Computed values

Within MACE-MPA-0 (machine-learned potential), tetragonal Au1 Br4 Cs5 in I4/mmm is found to have a shear modulus (VRH average) of 3.86 GPa, a polycrystalline Young's modulus (Hill) of 10.10 GPa, a stiffness matrix element C11 of 13.73 GPa, a stiffness matrix element C12 of 9.21 GPa, a stiffness matrix element C13 of 3.38 GPa and a stiffness matrix element C33 of 20.54 GPa. A neutral Y-site vacancy in tetragonal Au2 Rh1 Y1 in P4/mmm (supercell size: 32 atoms, reference: pure elements) was studied in PET-MAD-S 1.6 (machine-learned potential), where its formation enthalpy equals 3.65 eV. Cr substituting for Ge in alpha-germanium(II) telluride in R3m (dopant: Cr, 6.25%) was studied in GGA-PBEsol, where its calculated electronic gap between occupied and empty levels equals 0.000 eV. orthorhombic Al2 Hf1 Pd8(001) surface in Immm (18.2-Å-thick slab) was studied in GGA-PBEsol, where its surface energy equals 1.77 J/m^2. A neutral H interstitial in ScHfPt6 in P4/mmm (32-atom cell, from the pure elements) was studied in r²SCAN (remark: doubtful: it includes the strain energy of another functional's geometry), where its formation enthalpy equals 0.61 eV. Within HSE03, Br substituting for Te (site 1 of 2) in monoclinic Pt1 S2 Te3 Y6 in C2/m (on 1 of 12 sublattice sites) is found to have an electronic density of states near the Fermi level (within about 0.4 eV) of 0.372 states/eV per atom. Within HSE12, rhombohedral C1 Ga1 Mo2(112̄0) surface in R3m (4.5-Å-thick slab) is found to have a calculated band gap of 0.00 eV. Experimentally, bulk C1 Ga1 Mo2 (P63/mmc) has a band gap of 0 eV (a metal, no gap). monoclinic Al8 As3 N4 P1 in Cm was studied in SevenNet-l3i5 (machine-learned potential), where its volume equals 15.3 Å³/atom. Within SevenNet-l3i5 (machine-learned potential), the (110) surface of Ru2Co2CuAl5 in P4/mmm (8.4 Å film) is found to have a surface energy of 1.79 J/m^2. A neutral Mn interstitial in MnAu14Ge in Amm2 (32-atom cell, from the pure elements) was studied in r²SCAN, where its formation enthalpy equals 0.86 eV. Te substituting for S (next to 3 Sn) in a sheet of S4 Se2 Sn2 Ta1 (on 1 of 12 sublattice sites) was studied in GGA-PBEsol (remark: doubtful), where its E_vac − EF equals 5.38 eV. Within HSE, the (001) surface of CaInF6 in Fm-3m (17.2 Å film) is found to have an electronic density of states near the Fermi level (within about 0.2 eV) of 1.510 states/eV per atom.